First-principles data

Formula & Space group & System & Theory & Remark & Result & observed \\
\hline
B4Ca2Rh3Ru3 & No. 191 & - & DFT (r2SCAN) & the magnetic order is undecided & magnetic moment per atom 0.10 μ_B/atom & - \\
BCMoV & No. 63 & - & DFT-PBE & - & formation energy -0.49 eV/atom & - \\
CaCo3NiO8 & No. 166 & element: Li & r²SCAN+U & - & mean binding energy of lithium atoms occupying interstitial voids 3.86 eV/atom; average Li intercalation voltage 3.86 V; ΔV/V_0 on Li insertion -7.8 %; incorporated Li content x (atoms/f.u.) 1; energy of the Li-filled structure relative to competing phases 62 meV atom⁻¹ & - \\
Mg2MoO6V & No. 146 & - & DFT (r2SCAN) & - & magnetic moment per atom 0.30 μ_B/atom & - \\
Cs2PbCl6 & Fm-3m & - & r²SCAN+rVV10 & - & magnetic moment per atom 0.00 μ_B/atom & - \\
BeTiN2 & Pnma & - & r²SCANh & - & formation energy -1.46 eV/atom & - \\
AgMoS4Ti & No. 74 & without spin polarization & DFT (r2SCAN) & - & theoretical density 4.72 g/cc; cohesion energy 4.41 eV/atom; density of states at the Fermi level 0.539 per eV per atom & - \\
InS2Tl-III & - & - & hybrid DFT (HSE06) & - & theoretical E_gap 0.97 eV & InS2Tl (layered, C2/c): band gap = 2.28 eV (fundamental absorption edge) \\
Au3Rb3Sb2 & No. 166 & - & r²SCAN+rVV10 & - & energy released on O2 uptake 5.37 eV per molecule; first-step gravimetric O2 capacity 2.2 % & - \\
BeCrLa3S7 & No. 173 & - & hybrid DFT (HSE06) & - & theoretical direct band gap 2.18 eV & - \\
CsFeGeO4 & No. 173 & - & DFT (r2SCAN) & - & formation energy -1.84 eV/atom & - \\
Co21Ir2B6 & Fm-3m & - & DFT (r2SCAN) & the magnetic order is undecided & magnetic moment per atom 1.10 μ_B/atom & - \\